DFT results

| formula | space group | system | functional | result | lab value |
|---|---|---|---|---|---|
| LuMgPd2 | Fm-3m | wavelength: 633, thickness: 10 | PBEsol, from the optical spectrum | plasma energy of the free electrons 6.78 eV | - |
| NaBaFeH7 | C222_1 | - | G₀W₀@r2SCAN | least direct gap by G0W0 from r2SCAN 3.37 eV; excess of the least direct gap over the band gap by G0W0 from r2SCAN 0.00 eV | - |
| Te2SO7 | Pmn2_1 | - | r2SCAN+D4 | volume 14.4 Å³/atom | volume 14.33 Å³/atom (diffraction) |
| LuZn2Ga2 | I4/mmm | no spin | r2SCAN | volume 17.3 Å³/atom | - |
| Y2RhIn | Fm-3m | - | r2SCAN | energy of formation -0.64 eV/atom | - |
| zirconium carbosulfide MAX phase | P6_3/mmc | - | PBEsol, harmonic | lowest optical phonon at Γ (negative if imaginary) by PBEsol 108 cm⁻¹; highest phonon at Γ without the LO shift by PBEsol 586 cm⁻¹; lowest phonon among the waves that double the cell (negative if imaginary) by PBEsol 66 cm⁻¹; most imaginary phonon (negative, or 0 if there is none) by PBEsol 0 cm⁻¹; top of the phonon spectrum by PBEsol 586 cm⁻¹; mean phonon frequency by PBEsol 311 cm⁻¹ | - |
| ZnZrNb2O8 | P2 | - | r2SCAN+rVV10 | density 5.64 g/cm³; energy above competing phases 19 meV/atom; cohesive energy 6.62 eV/atom | - |
| BaTaNbO6 | P3 | - | r2SCAN | volume 15.7 Å³/atom | - |
| KTaSe2 | P-6m2 | - | HSE06 | energy of formation -1.06 eV/atom | - |
| NiSe6Br2 | P-1 | - | r2SCAN+rVV10 | energy of formation -0.15 eV/atom | - |
| CeFePN | P4/nmm | - | r2SCAN | energy of formation -1.21 eV/atom | - |
| LiLuO2 | R-3m | - | r2SCAN | energy of formation -3.11 eV/atom | - |
| calcium indate (CaIn2O4) | C2/m | - | r2SCAN | net moment 0.00 μB/atom | - |
| AgAsS | Pnma | - | HSE06 | calculated band gap 0.60 eV | - |
| SrErMg2 | P4/mmm | - | r2SCAN | density 4.04 g/cm³; states at Fermi level 0.83 per eV per atom | - |
| magnesium metagermanate (MgGeO3) | R-3c | - | HSE06 | calculated band gap 4.83 eV | MgGeO3 (Pbca): optical gap 5.68 eV (polycrystal, 295 K, diffuse reflectance) |